Within PBEsol on HSE06 bands+SOC, KGeP (P63mc) is found to have an isotropic average of the electron mobility at T = 300 K of 172.1 cm²/Vs, a mobility of electrons within the basal plane at T = 300 K of 217.1 cm²/Vs, an electron mobility along the c axis at 300 K of 81.94 cm²/Vs, a 300 K hole mobility μp, avg. over crystal directions of 81.97 cm²/Vs, a hole mobility perpendicular to the c axis at 300 K of 23.73 cm²/Vs and a μh along c at 300 K of 198.4 cm²/Vs.

Mn2Ge (P63/mmc) (+4.5% shear strain between [0001] and [11-20]) was studied in PBEsol+SOC, where its total magnetic moment per atom equals 1.8 μ_B/atom.

Within AM05, ZrCo3Si2 (P6/mmm) is found to have an atomic volume of 12 Å³/atom.

Within r2SCAN+D3(BJ), NbSe2I2 (C2/m) is found to have a minimum optical phonon frequency ω_min at the Γ point (imaginary modes negative) of 49.78 cm⁻¹.

Hg2SbPO4I2 (Pm) was studied in vdW-DF2, where its directionally averaged hole effective mass (harmonic mean) equals 6.254 m0 and its ω_max(Γ) of the simulation cell equals 746.2 cm⁻¹.

Within HSE03, PdBr4 (I41md) is found to have a theoretical energy gap of 0.0 eV.

Within MACE-MPA-0 (machine-learned potential), Rb2PbI4 (C2/m) is found to have a bulk modulus B of 12 GPa.

VMo2W3 (P4/mmm) (on the lattice of VNb2W3) was studied in rev-vdW-DF2, where its theoretical energy gap equals 0.0 eV.

Within HISS, VCu3 (Pm-3m) is found to have a theoretical energy gap of 0.0 eV.

Within rVV10, PdTeO3 (P21/m) (+0.5% biaxial strain in the (001) plane) (remark: without LO-TO splitting) is found to have a maximum zone-center phonon frequency (no LO-TO splitting) of 621 cm⁻¹.

2H-MoTe2 (P63/mmc) (-3% biaxial strain in the (0001) plane, other dimensions held) was studied in DD-r2SCANH, where its theoretical minimum direct energy gap equals 1.462 eV. Experiment gives MoTe2 (P63/mmc) a smallest direct gap of 1.06 eV (roughly, as the A exciton's energy, at an unstated temperature, by spectroscopic ellipsometry, on exfoliated multilayer flakes).

Ag2ZnGeTe4 (I-42m) was studied in DFT-PBEsol, where its theoretical energy gap equals 0.0 eV.

HfSnSe2Te2 (P-3m1) (-3.6% uniaxial strain along [0001]) was studied in HSE06+D3(BJ), where its atomic volume equals 26 Å³/atom.

Within DFT-PBEsol, CsRbNa2Ti2O6 (Amm2) (+3.6% uniaxial strain along [100], other dimensions held) is found to have a total energy per atom referenced to zero strain of 12.48 meV atom⁻¹ and a σ_uniaxial (tensile > 0) of 7.106 GPa.

BaMg2Sb2 (I4/mmm) was studied in DFT-HSE06, where its atomic volume equals 31 Å³/atom. When BaMg2Sb2 (P-3m1) is measured, the volume is 31.92 Å³/atom (diffraction).

Within DFT-PBEsol, CsZnInBr6 (P312) is found to have an atomic volume of 36 Å³/atom.